Simulation summary

2H-germanium, -1% [11̄00] uniaxial strain by DFT-LDA => cell volume per atom 23 Å3/atom; vs experiment: unstrained Ge (Fd-3m): volume 22.64 Å³/atom (298 K, diffraction)
AuBO₂ [Fmmm] by r²SCAN => cell volume per atom 14 Å3/atom